Computed values

[r2SCAN] 4H-SiC (P63mc), +3% uniaxial strain along [0001]: frequency of the lowest Γ-point optical mode (negative values denote imaginary frequencies) = 198.8 cm^-1, orientationally averaged electronic relative permittivity ε_r,∞ = 6.718, long-wavelength index of refraction (isotropic average) = 2.592, birefringence (n_e − n_o) = 0.100; vs experimental value: SiC (4-layer polytype, P63mc): size of the birefringence = 0.0543 (doped, at 584 nm, interference fringes in a prism); unstrained SiC (4H, P63mc): electronic permittivity = 6.56 (in the basal plane), refractive index = 2.64 (at 600 nm)